Computed values

With DFT-PBEsol, we obtain for Cd2Zn4SeS5 [P1] an average volume per atom of 21 A^3/atom. Calculations on Ag2PbTe4Zn [No. 82] with DFT-r2SCAN yield a density ρ of 6.280 g/cm^3, an average nearest-neighbour interatomic distance of 2.716 Å, a length of lattice vector a of 6.452 Å, a c lattice constant of 12.69 Å and a mean Te-site bond distance (CN = 4) of 2.781 Å. With SevenNet-0 (machine-learned potential), we obtain for BaSrAs2 [P-6m2] (remark: without LO-TO splitting) a highest phonon wavenumber at q = 0 (without LO–TO splitting) of 191 cm^-1. Calculations on Cu2InFeSe4 [I-42m] with PET-OMat-S (machine-learned potential) yield an average volume per atom of 23 A^3/atom. With HSE12, we obtain for CGeSi3Sn5 [No. 8] ((001) plane strained biaxially by -1.5%) an average volume per atom of 24 A^3/atom. Calculations on InGaAl2SbAs3 [Cm] with AM05 (remark: doubtful: the gap is so narrow that the bands may be inverted) yield a directionally averaged hole effective mass (harmonic mean) of 0.081 m_e. With WC, we obtain for Rb2GaAlO4 [I-4] a me* of 0.38 m_e. With HISS+SOC, we obtain for La2AuGe [Fm-3m] a lowest zone-center optical phonon frequency (negative if imaginary) of 39.41 cm^-1. With DFT-PBEsol, we obtain for MnPt [No. 123] (+1.6% [001] uniaxial strain) (remark: doubtful: the run may have ended in a false, metastable or unconverged electronic or spin state) an electronic DOS in a window of about ±0.4 eV centered on the Fermi energy of 0.636 states/eV per atom, a maximum phonon frequency at Γ (simulation cell) of 229.8 cm^-1 and a maximum atom-resolved spin moment of 3.497 μ_B. Experimentally, unstrained MnPt (tetragonal, P4/mmm) has an ordered moment of 4.3 μB (for Mn, 290 K). With DFT-r2SCAN, we obtain for O4SbSc [No. 65] a bulk modulus K of 195 GPa. With DFT-HSE06, we obtain for AlHfPt5 [No. 123] an electronic DOS in a window of about ±0.2 eV centered on the Fermi energy of 0.218 states/eV per atom. Calculations on HfZrPtSe6 [P3m1] (-1% biaxial strain in the (0001) plane) with rVV10 yield an electronic DOS in a window of about ±0.2 eV centered on the Fermi energy of 0.095 states/eV per atom, a ΔE vs. the undeformed cell of 2.146 meV atom⁻¹ and a mean in-plane stress σ∥ (positive = tensile) of -1.415 GPa. Calculations on Al6Cu2PtRh3 [No. 107] with r2SCAN+SOC (remark: doubtful: the cell and its end members may not have kept one structure) yield a Rh2CuAl3–Pt2CuAl3 mixing energy (P4/mmm endmembers as reference) of 3.710 meV atom⁻¹. Calculations on Al2KNbO6 [No. 146] with DFT-r2SCAN yield an average volume per atom of 11 A^3/atom. Calculations on HgO [No. 160] with DFT-PBEsol yield an average volume per atom of 17 A^3/atom. Experimentally, HgO (Imm2) has a volume of 16.13 Å³/atom (diffraction). Calculations on TaTi5C3 [R3] with DFT-PBEsol yield a lowest zone-center optical phonon frequency (negative if imaginary) of 170.7 cm^-1. Calculations on Br2I2La3O4Y [No. 107] with r2SCAN+D3(BJ)-ATM yield a directionally averaged hole effective mass (harmonic mean) of 0.947 m_e and an Y2O2BrI–La2O2BrI mixing energy (P4mm endmembers as reference) of 5.298 meV atom⁻¹. Calculations on V2MnRu2Ir [I4/mmm] with DFT-r2SCAN (remark: not the ground state) yield a magnetization M of 0.9 μB/atom. Calculations on Al3NP2 [Imm2] (at 10 GPa) with B1WC yield a calculated minimum direct energy gap of 0.874 eV. With rev-vdW-DF2, we obtain for α-O2Pt [No. 186] ((0001) plane strained biaxially by -2%) (remark: doubtful) a c-axis component of the lattice thermal conductivity tensor at room temperature of 2.801 W/m·K. With HISS, we obtain for Cd2Pb2SeS3 [C2] an average volume per atom of 24 A^3/atom. With DFT-PBEsol, we obtain for Al2TaTi3W6 [No. 44] an electronic DOS in a window of about ±0.4 eV centered on the Fermi energy of 0.812 states/eV per atom, an arithmetic mean of the Voigt and Reuss shear moduli of 75.37 GPa, a VRH-averaged elastic modulus E of 201.1 GPa, a maximum phonon frequency at Γ (simulation cell) of 340.2 cm^-1, a TaW2Ti–AlW2Ti mixing energy (Imm2 endmembers as reference) of 17.99 meV atom⁻¹ and a Poisson's ratio (Voigt–Reuss–Hill average) of 0.334. Calculations on alpha-Ti [No. 194] (under +4.5% shear between [11-20] and [1-100]) with MEAM (force field) (remark: without LO-TO splitting) yield a highest phonon wavenumber at q = 0 (without LO–TO splitting) of 257 cm^-1. Calculations on Ba2GeTe4 [No. 11] with DFT-HSE06 yield a calculated minimum direct energy gap of 1.276 eV.